Computed values

## η-AuSn4 in Ccce, relaxed from Aea2
TM results
density of states within about 0.2 eV of the Fermi level: 0.440 states/eV per atom
energy relative to the Ccce structure: -0.060 meV/atom

## Rb2TeCl4Br2 in I4/mmm, keeping the Cs2TeCl4Br2 lattice
DFT-HSE06 results
mean distance to the nearest neighbour: 2.873 Å
mean distance from the Rb site to its 12 nearest neighbours: 3.867 Å

## Co2NiGeSi2 in P4/mmm
MACE-MPA-0 (machine-learned potential) results
elastic constant C11: 180.5 GPa
elastic constant C12: 115.4 GPa
elastic constant C13: 79.21 GPa
elastic constant C33: 141.1 GPa
elastic constant C44: -147.8 GPa

## Nb6Mo5Ti in Immm
PET-OMat-S (machine-learned potential) results
lowest optical phonon at the zone centre (negative if imaginary): 128.1 cm⁻¹

## ZrNbRu2Co2 in Imm2
r²SCAN+rVV10 results
density of states within about 0.2 eV of the Fermi level: 1.098 states/eV per atom

## Sr2InBi5 in Cmmm, strained +6.75% in shear between [100] and [010]
DFT-HSE06 results
shear stress: 2.005 GPa

## AlBrI2 in P-1, pressurized to 2 GPa
r²SCAN+D3(BJ) results
computed smallest direct gap: 3.264 eV

## Y2AsSb in P-6m2
DFT (LDA) results
density of states within about 0.4 eV of the Fermi level: 0.205 states/eV per atom

## Sc6RuTe2 in P-62m, uniaxially strained by -1.5% along [1-100]
DFT-r2SCAN results
lattice constant a: 7.687 Å
lattice constant c: 3.852 Å
density: 5.195 g/cm³
mean distance to the nearest neighbour: 2.821 Å
shortest distance from Sc to its first shell of neighbours: 2.576 Å
longest distance from Sc to its first shell of neighbours: 3.488 Å
experimental value: unstrained Sc6RuTe2 (P-62m): a = 7.719 Å (polycrystal, 295 K, powder X-ray diffraction)

## CdGePAs in P1
DFT-PBEsol results
volume: 23.5 Å³/atom

## Rb4HClBr2 in P2/m
DFT-r2SCAN results
elastic Debye temperature: 155.2 K

## Cd5Be3S7Te in Cm, uniaxially strained by -1% along [010]
DFT-r2SCAN results
volume: 21.6 Å³/atom